Computed values

We ran GGA-PBEsol on the (11-20) facet of L11 NiCu (R-3m) (8.6 Å thick film) (remark: doubtful) and found that its net magnetization is 0.14 μB per atom.
When the (100) facet of Fe3Ni2 (C2/m) (11.3 Å thick film) is calculated with GGA-PBEsol, the net magnetization is 1.79 μB per atom.
We ran DFT-LDA on Fe2SnSi (P-6m2) and found that its net magnetization is 0.57 μB per atom.
We ran GGA-PBE on nickel and found that its net magnetization is 0.61 μB per atom. In the lab, it shows a saturation moment per atom of 0.6 μB (fcc).
We ran PBE+D3(BJ) on a 2D sheet of HfVTe4 (P2/m) (2-layer stack) and found that its net magnetization is 0.23 μB per atom.
We ran r²SCAN on the (110) facet of MnCo (Pm-3m) (7.9 Å thick film) and found that its net magnetization is 2.30 μB per atom.
When Ti2NbVO8 (Cmm2) is calculated with r²SCAN, the net magnetization is 0.17 μB per atom.
We ran GGA-PBEsol on CuInSnO4 (Imma) and found that its net magnetization is 0.00 μB per atom.
When the (001) facet of FeCo3 (C2/c) (6.1 Å thick film) is calculated with GGA-PBEsol, the net magnetization is 1.89 μB per atom.
We ran GGA-PBE on FeTeO4F (C2/c) (remark: not the ground state) and found that its net magnetization is 0.71 μB per atom.
When the (001) facet of Cu2Sb-type manganese aluminum germanide (17.5 Å thick film) is calculated with GGA-PBE, the net magnetization is 0.71 μB per atom.
When FeO (Fm-3m) is calculated with DFT-LDA, the net magnetization is 2.00 μB per atom.
We ran GGA-PBEsol on FeCu (P4/mmm) and found that its net magnetization is 1.27 μB per atom. Experimentally, FeCu (alloy, Fm-3m) has a saturation moment per atom of 1.162 μB (0 K, saturation magnetization).
We ran GGA-PBEsol on CoAg3 (Pm-3m) and found that its net magnetization is 0.36 μB per atom.
We ran r²SCAN on TiCrTa2O8 (Imm2) and found that its net magnetization is 0.33 μB per atom.
We ran DFT-LDA on the (010) surface of Fe3Co (Immm) (5.9 Å film) and found that its net magnetization is 2.46 μB per atom.
We ran GGA-PBE on dicobalt boride (I4/mcm) and found that its net magnetization is 0.65 μB per atom. Experiment gives it a saturation moment per atom of 0.507 μB (Al2Cu type, bulk magnetic measurements).
We ran GGA-PBE on the (101) surface of RhCo2Pt3 (P4/mmm) (7.9 Å film) and found that its net magnetization is 0.97 μB per atom.
When the (11-20) surface of NiFe (P-6m2) (6.2 Å film) is calculated with RPBE, the net magnetization is 1.76 μB per atom.
We ran GGA-PBE on NbCoNiSi2 (I-4m2) and found that its net magnetization is 0.08 μB per atom.
When the (001) facet of VCr2O6 (P42/mnm) (8.6 Å thick film) is calculated with RPBE, the net magnetization is 0.56 μB per atom.
We ran r²SCAN on a film, in (100) orientation, of CoFe (roughly 8 angstroms thick) and found that its net magnetization is 2.43 μB per atom.
When MnPd4Zn (P21/m) is calculated with GGA-PBE (remark: not the ground state), the net magnetization is 0.77 μB per atom.
We ran AM05 on the (100) facet of CoCu (C2/m) (12.1 Å thick film) and found that its net magnetization is 0.78 μB per atom.
When the (11-20) surface of KCrS2 (R-3m) (3.6 Å film) is calculated with GGA-PBE, the net magnetization is 0.75 μB per atom.
When the (001) surface of B20 MnSi (P213) (4.5 Å film) is calculated with GGA-PBEsol, the net magnetization is 1.08 μB per atom.
When the (110) facet of L10 CoPt (P4/mmm) (9.4 Å thick film) is calculated with GGA-PBEsol, the net magnetization is 1.18 μB per atom.
When TiVO4 (Cm) is calculated with revPBE+U, the net magnetization is 0.17 μB per atom.
We ran GGA-PBE on the (110) facet of TiCoCu2 (Pmmm) (6.5 Å thick film) and found that its net magnetization is 0.24 μB per atom.
When YNi2Pt3 (Cmmm) is calculated with vdW-DF-cx, the net magnetization is 0.00 μB per atom.
When the (010) surface of WMn (Cmm2) (8.5 Å film) is calculated with GGA-PBEsol, the net magnetization is 0.69 μB per atom.
We ran r²SCAN on SrCo2As2 (I4/mmm) and found that its net magnetization is 0.24 μB per atom.